## Nd2Fe3MnSi4 in P-4m2
DFT (PBE) results
volume: 16.0 Å³/atom

## CdTiH3F3 in Pmmm
DFT (PBE) results
volume: 15.8 Å³/atom

## B6N5As in Cm
PBE+D3 results
volume: 11.8 Å³/atom

## gallium(III) nitride in P6_3/mmc
MACE-MPA-0 (machine-learned potential) results
volume: 9.7 Å³/atom
observed: GaN (P63mc): volume 11.52 Å³/atom (diffraction)

## TiIn in Pm-3m
MACE-MPA-0 (machine-learned potential) results
volume: 19.5 Å³/atom

## HfZrTi2O8 in C2/m, +0.5% (100) biaxial strain
DFT (PBEsol) results
volume: 11.5 Å³/atom

## orthorhombic tin(II) fluoride
rev-vdW-DF2 results
volume: 17.6 Å³/atom
observed: volume 18.11 Å³/atom (diffraction)

## ordered Ta0.5Nb0.5Al3 in C2/m, uniaxial [001] strain of +2.4%
CHGNet 0.3.0 (machine-learned potential) results
volume: 16.1 Å³/atom

## Ni20B6Sn3 in Fm-3m, uniaxial [111] strain of +1.5%
DFT (PBEsol) results
volume: 10.2 Å³/atom
observed: unstrained Ni20B6Sn3 (Fm-3m): volume 10.26 Å³/atom (diffraction)

## Fe5CoB6 in Amm2, +2.4% biaxial strain in the (100) plane
PET-OMat-S (machine-learned potential) results
volume: 8.2 Å³/atom

## tetragonal germania
DFT (PBEsol) results
volume: 9.4 Å³/atom
observed: volume 9.21 Å³/atom (diffraction)

## ordered Mg0.5Zn0.5Te in R-3m
r2SCAN meta-GGA results
volume: 25.0 Å³/atom

## ordered W0.5Mo0.5 in Imma, uniaxial [010] strain of +2.4%
EAM (force field) results
volume: 16.0 Å³/atom

## Zr4AgCu in C2/m, uniaxial [010] strain of +0.75%
PET-OMAD-S (machine-learned potential) results
volume: 19.7 Å³/atom

## M'-type yttrium tantalate, +1% (010) biaxial strain
PET-OMat-S (machine-learned potential) results
volume: 12.7 Å³/atom
observed: unstrained YTaO4 (P2/c): volume 12.25 Å³/atom (diffraction)

## BaSrZr2S6 in P-6m2, pressurized to 2 GPa
DFT (PBE) results
volume: 24.3 Å³/atom

## PtNi3Sn4 in R3m
DFT (PBE) results
volume: 17.8 Å³/atom

## B4NPAs2 in R3m
PET-MAD-S 1.6 (machine-learned potential) results
volume: 11.3 Å³/atom

## Pd5PbSi in R3m
DFT (PBE) results
volume: 17.2 Å³/atom

## Co3NiSi8 in C2/m, +3% biaxial strain in the (100) plane
GFN1-xTB (tight binding) results
volume: 14.4 Å³/atom

## lithium indium oxide in P4/mmm
rev-vdW-DF2 results
volume: 10.4 Å³/atom

## IrCoNiSi6 in I4mm
BLYP results
volume: 14.8 Å³/atom

## BaPI in Cc, +1.6% biaxial strain in the (010) plane
PW91 results
volume: 37.4 Å³/atom

## Rb2MoO4 in C2/m, +1% uniaxial strain along [100]
MACE-MPA-0 (machine-learned potential) results
volume: 21.8 Å³/atom
observed: unstrained Rb2MoO4 (C2/m): volume 20.24 Å³/atom (diffraction)

## Ba8Sb2AsP in Amm2
AM05 results
volume: 38.6 Å³/atom

## nickel in Fm-3m
DFT-LDA results
volume: 10.0 Å³/atom
observed: volume 10.94 Å³/atom (diffraction)

## InAl2GaO6 in R3, +2% (0001) biaxial strain
PET-OMAD-S+D3(BJ) (machine-learned potential) results
volume: 9.8 Å³/atom

## Ga2AlSbAs2 in Cm, -2% biaxial strain in the (001) plane
DFT-LDA results
volume: 23.4 Å³/atom

## ordered Hf0.25Ti0.75O2 in C2/m
GFN1-xTB (tight binding) results
volume: 9.7 Å³/atom

## GeSiO4 in P-421m, +1.2% biaxial strain in the (100) plane
DFT (PBEsol) results
volume: 8.8 Å³/atom

## RuCoPdNi in Pmmm, +1.5% biaxial strain in the (001) plane
PET-OMat-S (machine-learned potential) results
volume: 13.0 Å³/atom

## Ag2ZnGeS4 in I-4
PET-OMat-S (machine-learned potential) results
volume: 22.1 Å³/atom